B3PW91 gives CoFCl [P21/m] (up-down-up-down spin configuration) a largest spin moment on one atom of 2.658 μB and an energy relative to the parallel start of -7.203 meV per Co atom.
TASK predicts that CuEuSF [P4/nmm] has a largest spin moment on one atom of 6.604 μB.
Experiment gives unstrained NiTi3S6 (R-3) a volume of 16.95 Å³/atom (diffraction). PET-OMAD-S (machine-learned potential) predicts that NiTi3S6 [R-3] (-1.5% [1-100] uniaxial strain) has a volume of 15.9 Å³ per atom.
DD-r²SCANH gives MnKCsCl4Br2 [I-4m2] a net magnetic moment of 0.33 μB per atom.